CoCrMn₁₄ [P4/mmm] / DFT (PBEsol) / mean atomic volume 10 Å³/atom
AgCdPS4 [I-4] / DFT-LDA / CBM effective mass 0.25 m_0
C₄F₂InO₂ [P1̄] / vdW-DF-C09 / theoretical E_gap 1.6 eV
AsK₂PSi [Ima2], [001] axis strained uniaxially by -0.8% / MACE-MPA-0 (machine-learned potential) / mean atomic volume 29 Å³/atom
BrFO₂ [Cc] / DD-RSH-CAM / theoretical direct band gap 7.100 eV
HgNi₂O₄ [Fd3̄m] / PBE+U / magnetization M 0.3 μB/atom
AgCuSc₂Te₄ [Ima2] / WC (remark: doubtful: it includes the strain energy of another functional's geometry) / ΔE_f -0.7 eV/atom
Cs₄SSeTe₄Tl₄ [P1̄], biaxially strained by -0.75% in the (001) plane / DFT (r2SCAN) / lattice parameter along the a axis 8.248 Å / b 8.587 Å / c lattice constant 9.868 Å / mass per unit volume 5.442 g/cc / average nearest-neighbor distance 3.039 Å / minimum first-shell distance around S 2.639 Å
Au₄CaPt₂ [I4/mmm], [110] axis strained uniaxially by -2.4% / DFT (PBEsol) / mean atomic volume 18 Å³/atom
C17H10N5O8Se4 [P-1], on the lattice of C17H10N5O8S4 / rVV10 / hole conductivity effective mass (directional harmonic mean) 1.959 m_0
Cr₅Ir [P4/mmm], biaxially strained by -1.5% in the (001) plane / DFT (PBEsol) / mean atomic volume 12 Å³/atom
NiRu₃ [P4/mmm] / hybrid DFT (HSE06) (remark: doubtful: it includes the strain energy of another functional's geometry) / ΔE_f 0.3 eV/atom
Ag5Te2Cl [C2/m] / DFT (r2SCAN) / mean atomic volume 25 Å³/atom [expt.: Ag5Te2Cl (P21/c): volume = 22.66 Å³/atom (diffraction)]
CaIn₄Sc₂ [I4/mmm] / PET-OMat-S (machine-learned potential) / ΔE_f -0.4 eV/atom
PtCo3Al [Imm2], on the lattice of PtCu3Al / DFT (PBEsol) / bulk modulus 163 GPa
LaMn₂NSi [Cmcm], [100] axis strained uniaxially by +1.5% / MGGAC / highest spin moment of any atom 3.663 μ_B